Computed values

- BeSn2ZnTe4 in C2/m, -3% (001) biaxial strain: PBEsol volume 24.6 Å³ per atom
- Y3PSb2 in P-3m1, +0.75% (0001) biaxial strain: HSE06 volume 27.4 Å³ per atom
- PtNiGe2 in Pm, +1.2% biaxial strain in the (100) plane: PBEsol volume 14.9 Å³ per atom
- Pu2Pt2In in P4/mbm: PBEsol (remark: not the ground state) volume 21.5 Å³ per atom
- K3Ba6Bi2SbO3 in C2/m: PBEsol volume 30.1 Å³ per atom
- Ni5AuCu4Bi2 in Cm: HSE06 volume 13.8 Å³ per atom
- BaNiPb2 in Cmcm, [100] axis strained uniaxially by -1%: HSE03 volume 28.1 Å³ per atom
- Ti5CuNi2 in P42/mmc: MACE-MPA-0 (machine-learned potential) volume 14.4 Å³ per atom
- coesite (SiO2) in C2/c, +1.6% (010) biaxial strain: PET-MAD-S 1.6 (machine-learned potential) volume 11.7 Å³ per atom; vs observed: unstrained SiO2 (C2/c): volume = 11.39 Å³/atom (diffraction)
- NiGaSe2 in P-4m2: mBEEF volume 21.0 Å³ per atom
- ZnY2Pd3 in P4/mmm: PBEsol volume 18.4 Å³ per atom
- CuAlSSe in Pc, P1-ordered, unlike-pair fraction 50%: r2SCAN volume 19.9 Å³ per atom
- Ba3PSb in Pmmn: PBEsol volume 38.2 Å³ per atom
- C15Bi2O15W3 in P-1, at 1.5 gigapascals: LDA (remark: doubtful: the cell isn't fully relaxed) volume 14.1 Å³ per atom; vs observed: C15Bi2O15W3 (P-1) at ambient pressure: volume = 17.61 Å³/atom (diffraction)
- V2TiZr2N5 in R3m, [0001] axis strained uniaxially by -0.75%: r2SCAN volume 10.2 Å³ per atom
- Ag3In5 in Cm: r2SCAN volume 22.3 Å³ per atom
- Mg2Hg3S4Se in I-4m2: r2SCAN volume 25.4 Å³ per atom
- Cs3Nb2S11 in C2/c: PET-OMAD-S (machine-learned potential) volume 29.8 Å³ per atom; vs observed: Cs3Nb2S11 (P21/c): volume = 29.50 Å³/atom (diffraction)
- VAu in P4/mmm, +3% uniaxial strain along [001]: SevenNet-l3i5 (machine-learned potential) volume 15.7 Å³ per atom
- ZrTi2MoZn2 in Cmmm, -3% uniaxial strain along [001]: HSE06 volume 16.6 Å³ per atom
- Hf2TiNi4Ge4 in Immm, -0.8% uniaxial strain along [010]: r2SCAN+rVV10 volume 14.2 Å³ per atom
- Au4In in Imma: PET-OMat-S (machine-learned potential) volume 19.1 Å³ per atom
- Sn7S2Se2Te3 in C2/m, [100] axis strained uniaxially by +3%: MS-B86bl volume 29.3 Å³ per atom
- FeCo3Pd3 in Cm: PBEsol volume 12.5 Å³ per atom
- ZrTi2Pd5 in I4/mmm: r2SCAN volume 16.1 Å³ per atom
- C9Fe3O9Te2 in P-1, at 1 gigapascals: rVV10 volume 15.6 Å³ per atom; vs observed: C9Fe3O9Te2 (P-1) at ambient pressure: volume = 17.23 Å³/atom (diffraction)
- TiNb2Ru4Al in R-3m, +2% biaxial strain in the (0001) plane: r2SCAN+D3(BJ)-ATM volume 15.1 Å³ per atom
- Hf3Ti3GeSi2 in P-62m: PBEsol volume 16.9 Å³ per atom
- CuPtNi2Al2 in Amm2, [001] axis strained uniaxially by -0.8%: HSE06 volume 12.5 Å³ per atom
- Fe5Co3B8 in Cm: r2SCAN (remark: doubtful) volume 7.9 Å³ per atom
- Ti5Al2C3 in R-3m, -1% (11-20) biaxial strain: SevenNet-l3i5 (machine-learned potential) volume 13.1 Å³ per atom
- Cs2TaCl6 in P-3m1: r2SCAN volume 30.2 Å³ per atom; vs observed: Cs2TaCl6 (Fm-3m): volume = 30.10 Å³/atom (200 K, diffraction)